Formula  Symmetry  System  experimental value  Functional  Remark  Result
AgPS  Pnma  +2.4% biaxial strain in the (001) plane  -  DFT (PBEsol)  -  density of states N(E) averaged over approximately E_F ± 0.4 eV 0.094 states/eV per atom; total energy per atom referenced to zero strain 5.822 meV atom⁻¹; average in-plane stress (tensile positive) 1.857 GPa
Ti4SnS5Se5  P3m1  -  -  optB88-vdW  -  density of states N(E) averaged over approximately E_F ± 0.4 eV 0.344 states/eV per atom
CaYIr4  F-43m  -  -  r²SCAN+SOC  -  density of states N(E) averaged over approximately E_F ± 0.4 eV 0.780 states/eV per atom
Ag2CuAuGa8  I4/mmm  -  -  HSE12s  -  density of states N(E) averaged over approximately E_F ± 0.4 eV 0.270 states/eV per atom
SrCu2Ga  C2/m  -  -  DFT (PBEsol)  doubtful  density of states N(E) averaged over approximately E_F ± 0.4 eV 0.523 states/eV per atom
Li  Im-3m  -  plasma energy = 6.4 eV (Drude fit to optical data)  DFT (r2SCAN)  -  density of states N(E) averaged over approximately E_F ± 0.4 eV 0.446 states/eV per atom; direction-averaged Drude plasma frequency 6.952 eV; directionally averaged resistivity–mean free path product 9.691 10⁻¹⁶ Ω m²
Cu6SnTeSe4S4  Imm2  -  -  DFT (LDA)  -  density of states N(E) averaged over approximately E_F ± 0.4 eV 0.327 states/eV per atom
Pt4Al  I4/m  -  -  DFT (r2SCAN)  -  density of states N(E) averaged over approximately E_F ± 0.4 eV 0.861 states/eV per atom; highest phonon frequency at q = 0 for the cell used in the calculation 230.0 1/cm
AlB2-type ScB2  -  -  -  hybrid DFT (HSE06)  -  density of states N(E) averaged over approximately E_F ± 0.4 eV 0.224 states/eV per atom
HfZnIn2  C2/m  -  -  r²SCAN+D3(BJ)-ATM+SOC  -  density of states N(E) averaged over approximately E_F ± 0.4 eV 0.281 states/eV per atom
Sc2Co5IrB4  Cmmm  -  -  hybrid DFT (HSE06)  -  density of states N(E) averaged over approximately E_F ± 0.4 eV 0.217 states/eV per atom; arithmetic mean of the Voigt and Reuss shear moduli 154.5 GPa; Young's modulus E in the Hill approximation 383.6 GPa; highest phonon frequency at q = 0 for the cell used in the calculation 816.3 1/cm; Poisson's ratio (Hill) 0.241; speed of sound (longitudinal, polycrystalline) 7.427 km/s
La2Y3Ta2O12  C2/m  -  -  WC  doubtful: a missing or small moment may come from starting with too little spin, or none  density of states N(E) averaged over approximately E_F ± 0.4 eV 0.099 states/eV per atom
CuAu2Ag6Sn3  C2/m  -  -  DFT (LDA)  -  density of states N(E) averaged over approximately E_F ± 0.4 eV 0.310 states/eV per atom
ZrTi7N4  Imm2  -  -  DFT (LDA)  -  density of states N(E) averaged over approximately E_F ± 0.4 eV 0.546 states/eV per atom
Ni3O8  R-3  -  -  PBEsol+SOC  not the ground state  density of states N(E) averaged over approximately E_F ± 0.4 eV 0.486 states/eV per atom; largest single-site spin moment (m_max) 0.922 μB; maximum magnitude of the site-projected orbital moment 0.062 μB
La6N2Se3S  C2  -  -  DFT (r2SCAN)  -  density of states N(E) averaged over approximately E_F ± 0.4 eV 0.427 states/eV per atom
Ag2ZnGa  Fmmm  -  -  DFT (LDA)  -  density of states N(E) averaged over approximately E_F ± 0.4 eV 0.299 states/eV per atom
Ca2RuZn3  R-3m  -  -  r²SCAN+D3(BJ)  -  density of states N(E) averaged over approximately E_F ± 0.4 eV 0.460 states/eV per atom
Pd3Au3Cu3In2Sn  P-1  -  -  DFT (LDA)  -  density of states N(E) averaged over approximately E_F ± 0.4 eV 0.373 states/eV per atom
WIn2AsO8  Cmmm  constrained to the WIn2SbO8 lattice  -  DFT (r2SCAN)  -  density of states N(E) averaged over approximately E_F ± 0.4 eV 0.103 states/eV per atom
RhSi2  I4/mcm  -  -  hybrid DFT (HSE06)  -  density of states N(E) averaged over approximately E_F ± 0.4 eV 0.249 states/eV per atom; highest phonon frequency at q = 0 for the cell used in the calculation 459.9 1/cm
CoSi  Pnma  -  -  PBEsol+SOC  -  density of states N(E) averaged over approximately E_F ± 0.4 eV 0.541 states/eV per atom
Zr2MnZn3  R-3m  -  -  OFR2  -  density of states N(E) averaged over approximately E_F ± 0.4 eV 0.721 states/eV per atom; largest single-site spin moment (m_max) 3.019 μB
Hf5TiS6  P-62m  -1% biaxial strain in the (0001) plane  -  hybrid DFT (HSE06)  -  density of states N(E) averaged over approximately E_F ± 0.4 eV 0.087 states/eV per atom; total energy per atom referenced to zero strain 3.060 meV atom⁻¹; average in-plane stress (tensile positive) -2.956 GPa
Ti4Mo4C3N  I4mm  -  -  BEEF-vdW  -  density of states N(E) averaged over approximately E_F ± 0.4 eV 0.397 states/eV per atom
Hf2ZrTi3N6  C2/m  -  -  HSEsol+SOC  -  density of states N(E) averaged over approximately E_F ± 0.4 eV 0.306 states/eV per atom
Si2CGe  P3m1  -  -  DFT (PBEsol)  -  density of states N(E) averaged over approximately E_F ± 0.4 eV 0.206 states/eV per atom
V4NiPd  P2/m  -  -  DFT (LDA)  -  density of states N(E) averaged over approximately E_F ± 0.4 eV 1.072 states/eV per atom
V4AlZn5  P1  -  -  DFT (PBEsol)  -  density of states N(E) averaged over approximately E_F ± 0.4 eV 0.643 states/eV per atom; arithmetic mean of the Voigt and Reuss shear moduli 52.50 GPa; Young's modulus E in the Hill approximation 139.7 GPa; Poisson's ratio (Hill) 0.330; speed of sound (longitudinal, polycrystalline) 5.503 km/s; transverse sound velocity v_t of the polycrystalline aggregate 2.770 km/s
GaAl7N4Sb4  R3m  -  -  SOGGA11  -  density of states N(E) averaged over approximately E_F ± 0.4 eV 0.287 states/eV per atom
PtAu  P4/mmm  m/n superlattice, m = 1, n = 1  -  WC+SOC  -  density of states N(E) averaged over approximately E_F ± 0.4 eV 0.866 states/eV per atom
Cu3Nb2O8  P-1  -  -  DFT (PBEsol)  not the ground state; doubtful: two programs disagree under PBEsol  density of states N(E) averaged over approximately E_F ± 0.4 eV 0.295 states/eV per atom